| formula | space group | system | measured | functional | average volume per atom [Å³ per atom] |
|---|---|---|---|---|---|
| TiNi4Ga | Cmmm | - | - | r²SCAN | 12.4 |
| Hf$_6$CNO | P312, trigonal | - | - | r²SCAN | 15.5 |
| LiHfCu4 | F-43m | - | - | r²SCAN | 13.6 |
| MoWOF$_8$ | Cm, monoclinic | - | - | r2SCAN+rVV10 | 14.9 |
| AlB$_2$AsPSb | Cm, monoclinic | - | - | GGA-PBEsol | 17.3 |
| tetragonal SiS$_2$ | - | +0.8% (001) biaxial strain | unstrained SiS2 (I-42d): volume = 21.34 Å³/atom (diffraction) | GGA-PBEsol | 21.8 |
| TiNb | Cmmm | - | - | r²SCAN | 17.3 |
| CoAu2AgIn | P3m1 | - | - | GGA-PBEsol | 17.9 |